Simulation summary

In the lab, Mg2Si (Fm-3m) shows a static permittivity of 18.8. With DFT-r2SCAN, we obtain for cubic Mg<sub>2</sub>Si a static permittivity of 19.
Calculations on DyNiSb (space group F-43m) with DFT-HSE06 (remark: 4f levels left out) yield a calculated least direct gap of 1.55 eV.
In experiments on Cs2NaBiCl6 (Fm-3m), a = 10.843 Å (298 K, diffraction). With RPBE, we obtain for Cs2NaBiCl6 (space group Fm-3m) a lattice constant a of 11.389 Å.
As measured, CrSb2 (Pnnm) has a volume of 22.59 Å³/atom (diffraction). Calculations on CrSb<sub>2</sub> (space group Pnnm) with BLYP yield a volume of 25 Å³/atom.
Experiment gives LiGaO2 (Pna21) a = 5.406, c = 5.013 Å (on the paper's own axes). Calculations on beta-LiGaO<sub>2</sub> with r2SCAN+rVV10 yield a lattice constant a of 5.379 Å, a lattice constant b of 6.324 Å and a lattice constant c of 4.986 Å.
Calculations on stolzite (PbWO<sub>4</sub>) with BLYP yield an elastic constant C33 of 79.0 GPa, an elastic constant C44 of 20.1 GPa and an elastic constant C66 of 29.2 GPa.
Experiment gives Cr (Im-3m) a bulk modulus of 160.1 GPa (293 K). Calculations on alpha-Cr with BEEF-vdW yield a bulk modulus of 156 GPa.
Calculations on K<sub>3</sub>SmGa<sub>3</sub>B<sub>12</sub>S<sub>12</sub>I (space group P6<sub>3</sub>22) with DFT-r2SCAN yield an energy of formation of -0.9 eV/atom.
Calculations on KOs<sub>2</sub>O<sub>6</sub> (space group Fd-3m) with r2SCAN+D3 (remark: in its own antiferromagnetic order) yield a net moment of 0.0 μB/atom.
Calculations on WB<sub>4</sub> (space group P6<sub>3</sub>/mmc) with DFT (LDA) yield an isotropic shear modulus of 230 GPa, an isotropic Young's modulus of 557 GPa, an isotropic Poisson's ratio of 0.210, an elastic constant C11 of 593 GPa, an elastic constant C12 of 138 GPa and an elastic constant C13 of 113 GPa.
Experimentally, CsDyCdSe3 (Cmcm) has a = 4.242, b = 15.827, c = 11.083 Å (153 K, diffraction, on the paper's own axes). Calculations on CsDyCdSe<sub>3</sub> (space group Cmcm) with r2SCAN+D4 yield a lattice constant a of 4.250 Å, a lattice constant b of 15.984 Å and a lattice constant c of 11.098 Å.
With vdW-DF3-opt2, we obtain for CsSCN (space group Pnma) an elastic constant C33 of 33.0 GPa, an elastic constant C44 of 2.9 GPa and an elastic constant C66 of 4.0 GPa.
Experiment gives SnS2 (P-3m1) a C33 of 39 GPa (2H (also labelled 1T), trigonal berndtite, single crystal, 295 K, rho*v_L^2 from time-domain Brillouin scattering velocity). Calculations on 1T-SnS<sub>2</sub> with HSE06+D3 yield an elastic constant C33 of 39.9 GPa, an elastic constant C44 of 14.2 GPa and an elastic constant C66 of 53.5 GPa.
Experiment gives YB6 (Pm-3m) a Young's modulus of 383 GPa. With RPBE, we obtain for YB<sub>6</sub> (space group Pm-3m) an isotropic shear modulus of 74.2 GPa, an isotropic Young's modulus of 194 GPa, an isotropic Poisson's ratio of 0.306, an elastic constant C11 of 440 GPa, an elastic constant C12 of 29.1 GPa and an elastic constant C13 of 29.1 GPa.
With DFT-r2SCAN, we obtain for NbI<sub>5</sub> (space group P-1) a calculated least direct gap of 1.13 eV.
In the lab, KOH (P21/c) shows a = 5.947 Å (77 K, neutron powder diffraction, on the paper's own axes). With HSEsol, we obtain for KOH (space group P2<sub>1</sub>/c) a lattice constant a of 5.536 Å, a lattice constant b of 3.909 Å, a lattice constant c of 7.803 Å and a cell angle β of 111.08 degrees.
Measurements on BaNd2ZnO5 (I4/mcm) find a = 6.76, c = 11.546 Å (tetragonal, x-ray powder Rietveld refinement). Calculations on BaNd<sub>2</sub>ZnO<sub>5</sub> (space group I4/mcm) with HSEsol yield a lattice constant a of 6.699 Å and a lattice constant c of 11.443 Å.
Calculations on NaYbP<sub>2</sub>S<sub>6</sub> (space group P-1) with optB86b-vdW yield a volume of 22 Å³/atom.
In the lab, In4Te3 (Pnnm) shows a band gap of 0.46 eV. With r2SCAN0, we obtain for In<sub>4</sub>Te<sub>3</sub> (space group Pnnm) a calculated least direct gap of 1.47 eV.
In the lab, Ta (Im-3m) shows a bulk modulus of 194 GPa (bcc, ultrasonic). Calculations on Ta (space group Im-3m) with LAK yield a bulk modulus of 194 GPa.
In experiments on MnPtSn (F-43m), the net moment is 1.14 μB/atom. With AM05, we obtain for half-Heusler MnPtSn a net moment of 1.2 μB/atom.
Calculations on NaCl-type CaSe with r2SCAN+rVV10 yield a volume of 26 Å³/atom.
Measurements on KTaO3 (Pm-3m) find a formation enthalpy of -1408 kJ/mol (perovskite, powder, calorimetry). Calculations on KTaO<sub>3</sub> (space group Pm-3m) with DFT-PBEsol yield an energy of formation of -2.7 eV/atom.
Calculations on SrCu<sub>2</sub>O<sub>2</sub> (space group I4<sub>1</sub>/amd) with vdW-DF2 yield an energy of formation of -1.7 eV/atom.